Simulation summary

At the revTPSS level, marcasite chromium diantimonide shows a spin magnetic moment of Cr of 2.61 μB. As measured, it has an ordered moment of 1.94 μB (marcasite/loellingite type, for Cr, 4 K, neutron diffraction).

At the revPBE+D3 level, potassium tetracyanocadmate (Fd-3m, no. 227) shows a V/N of 25.2 Å^3/atom. Experiment gives it a volume of 24.06 Å³/atom (diffraction).

According to rVV10, chromium gallium carbide (P6<sub>3</sub>/mmc, no. 194) (remark: in its own antiferromagnetic order) has a magnetization M of 0.00 μB/atom.

According to PBE0, K2Ca(CO3)2 (R-3m) has an E<sub>f</sub> of -2.09 eV/atom.

At the vdW-DF3-opt2 level, BaV<sub>2</sub>O<sub>5</sub>(SeO<sub>3</sub>) (Pnma, no. 62) shows a unit-cell parameter a of 13.864 Å, a unit-cell parameter b of 5.390 Å and a c lattice constant of 8.950 Å. Experimentally, BaV2O5(SeO3) (Pnma) has a = 13.929, b = 5.379, c = 8.985 Å (296 K, diffraction, on the paper's own axes).

At the r²SCANh level, beta-Ga2Se3 (Cc) shows a calculated minimum direct band gap of 2.21 eV. In the lab, it shows a band gap of 1.98 eV (β, 300 K, electrical).

At the HSEsol level, Cs<sub>2</sub>SnP<sub>2</sub>Se<sub>6</sub> (P2<sub>1</sub>/c, no. 14) shows an E<sub>f</sub> of -0.69 eV/atom.

According to MS2, rutile ruthenium dioxide has an E<sub>f</sub> of -1.16 eV/atom. In experiments on it, the formation enthalpy is -305.1 kJ/mol (298 K, Kubaschewski thermochemical tables).

According to RPBE, Tl<sub>3</sub>TaS<sub>4</sub> (I-43m, no. 217) has an E<sub>f</sub> of -0.72 eV/atom.

At the RPBE level, rhombohedral bismuth shows a longitudinal elastic wave velocity of 1.90 km/s, a shear wave velocity of 1.01 km/s and a θ<sub>Debye</sub> of 89.3 K. Measurements on it find a longitudinal speed of sound of 2.18 km/s (polycrystal, 293 K), a transverse speed of sound of 1140 m/s (α-As type) and a Debye temperature of 119 K (0 K).

At the r²SCAN+rVV10, corrected for spin-orbit coupling level, orthorhombic strontium bismuth niobate shows an E<sub>f</sub> of -2.49 eV/atom.

At the optB88-vdW level, Na<sub>2</sub>ZnSn<sub>2</sub>S<sub>6</sub> (Fdd2, no. 43) shows an E<sub>f</sub> of -0.78 eV/atom.